{"formula": "CuSnAs2", "sg": "I-42d", "xc": "PBEsol", "formation enthalpy [eV atom⁻¹]": 0.02}
{"formula": "CsVN2", "sg": "Fd-3m", "xc": "HSE06", "calculated smallest direct gap [eV]": 1.313}
{"formula": "Sc6In2GaS3", "sg": "C2/m", "xc": "MACE-MPA-0 (machine-learned potential)", "formation enthalpy [eV atom⁻¹]": -1.17}
{"formula": "ordered Ga0.5Al0.5As0.75Sb0.25", "sg": "C2", "case": "-2% (001) biaxial strain", "xc": "HSE06", "longest Sb–X distance (X = first-shell neighbor) [Å]": 2.616, "ε_zz (z normal to the (001) plane) [%]": 1.473}
{"formula": "CaSn2S3", "sg": "I4/mmm", "case": "under uniaxial strain of +1.5% in the [100] direction", "xc": "MN15", "atomic volume [Å³ per atom]": 24.7}
{"formula": "MgTe", "sg": "R3m", "xc": "HSE06+BSE", "refractive index n at 589 nm with electron-hole interaction": 2.774}
{"formula": "ordered Sn0.25Ge0.75Se0.25S0.5Te0.25", "sg": "Pm", "xc": "LDA", "remark": "doubtful: it includes the strain energy of another functional's geometry", "excess enthalpy over a mechanical mixture of Pm SnGe3Se3Te and Pm SnGe3S3Te [meV/atom]": 5.410}
{"formula": "Al7P4Sb3", "sg": "R3m", "xc": "HSE06", "calculated smallest direct gap [eV]": 1.125}
{"formula": "Ta5Rh2", "sg": "I4/mmm", "xc": "r2SCAN+rVV10", "density of states N(E) averaged over approximately E_F ± 0.2 eV [states/eV per atom]": 0.906}
{"formula": "PtPd2Mg", "sg": "P4/mmm", "xc": "vdW-DF3-opt2", "atomic volume [Å³ per atom]": 15.2}
{"formula": "SrBO3", "sg": "P1", "case": "at the lattice parameters of BaBO3", "xc": "DD-PBE0+SOC", "calculated smallest direct gap [eV]": 7.863}
{"formula": "ordered Mg0.5Cd0.5S", "sg": "P1", "xc": "PBEsol", "mean electronic dielectric constant ε_∞": 5.382, "orientationally averaged refractive index in the long-wavelength limit": 2.320}
{"formula": "Ba2SrCaS4", "sg": "P2/m", "case": "+1.5% uniaxial strain along [100]", "xc": "HSE06", "atomic volume [Å³ per atom]": 29.2}
{"formula": "YZn2Al2", "sg": "I4/mmm", "xc": "HSE06", "remark": "doubtful: it includes the strain energy of another functional's geometry", "formation enthalpy [eV atom⁻¹]": -0.44}
{"formula": "ordered In0.75Al0.25Bi", "sg": "Pm", "xc": "r2SCAN+SOC", "calculated bandgap [eV]": 0.00}
{"formula": "YHf2N3", "sg": "P-3m1", "xc": "HSE06", "frequency of the lowest Γ-point optical mode (negative values denote imaginary frequencies) [cm^-1]": 103.7}
{"formula": "TiPtSi", "sg": "F-43m", "case": "ε_biax = +1% in the (001) plane, all other strains zero", "xc": "r2SCAN", "average nearest-neighbor distance ⟨d_NN⟩ [Å]": 2.559, "shortest Pt–X distance (X in the first shell) [Å]": 2.559, "longest Pt–X distance (X = first-shell neighbor) [Å]": 2.559}
{"formula": "ordered MgTe0.25S0.75", "sg": "P-43m", "xc": "PET-MAD-S 1.6 (machine-learned potential)", "lattice thermal conductivity (κ_xx + κ_yy + κ_zz)/3 at 300 K [W/(m K)]": 17.09, "κ_l,avg (300 K, no isotope scattering) [W/(m K)]": 18.19}
{"formula": "3R-AgAlO2", "case": "+1% (0001) biaxial strain", "experiment": "unstrained AgAlO2 (3-layer polytype, R-3m): band gap = 3.2 eV (powder, diffuse reflectance)", "xc": "HSE06", "calculated bandgap [eV]": 2.84}
{"formula": "Cr3Co6In2Ga", "sg": "Immm", "xc": "HSE06", "remark": "doubtful", "atomic volume [Å³ per atom]": 15.1}
{"formula": "ordered Pt3Si0.5Ge0.5", "sg": "I-42m", "xc": "MACE-MPA-0 (machine-learned potential)", "formation enthalpy [eV atom⁻¹]": -0.41}
{"formula": "AgHg2BSe4", "sg": "I-4", "case": "+1.6% (001) biaxial strain", "xc": "MACE-MPA-0 (machine-learned potential)", "remark": "without LO-TO splitting", "highest phonon wavenumber at q = 0 (without LO–TO splitting) [cm^-1]": 467}
{"formula": "MgMn2P2", "sg": "P-3m1", "xc": "HSE06", "remark": "doubtful", "B_0 [GPa]": 69}
{"formula": "Y3NiAg2", "sg": "C2/m", "xc": "PBEsol", "density of states N(E) averaged over approximately E_F ± 0.4 eV [states/eV per atom]": 0.728, "highest Gamma-point phonon wavenumber of the calculated cell [cm^-1]": 176.0}
{"formula": "Hg2Mg2Se3Te", "sg": "P-4m2", "case": "-0.8% biaxial strain in the (100) plane", "xc": "PET-MAD-S 1.6 (machine-learned potential)", "atomic volume [Å³ per atom]": 29.2}
{"formula": "Na3AuO", "sg": "Pm-3m", "xc": "BLYP+D3(BJ)", "remark": "without LO-TO splitting", "highest phonon wavenumber at q = 0 (without LO–TO splitting) [cm^-1]": 445}
{"formula": "ScLiZnAl", "sg": "F-43m", "xc": "PBEsol+SOC", "remark": "without LO-TO splitting", "highest phonon wavenumber at q = 0 (without LO–TO splitting) [cm^-1]": 407}
{"formula": "GaAl2BSb4", "sg": "Pmm2", "xc": "PBEsol", "B_0 [GPa]": 60}
{"formula": "SrBi2O4", "sg": "C2/m", "case": "under uniaxial strain of -2% in the [001] direction", "xc": "r2SCAN+D3(BJ)", "frequency of the lowest Γ-point optical mode (negative values denote imaginary frequencies) [cm^-1]": 36.06}
{"formula": "Cs2SnCl4Br2", "sg": "C2/m", "xc": "r2SCAN+D3(BJ)", "remark": "without LO-TO splitting", "highest phonon wavenumber at q = 0 (without LO–TO splitting) [cm^-1]": 288}
{"formula": "Ti2HgI2Br2", "sg": "C2/m", "xc": "HSEsol", "calculated bandgap [eV]": 0.47}
{"formula": "In3Al3Sb2As4", "sg": "P3m1", "case": "-3% (11-20) biaxial strain", "xc": "PBEsol", "strain energy per atom [meV/atom]": 17.66, "mean in-plane normal stress in the tension-positive convention [GPa]": -3.456}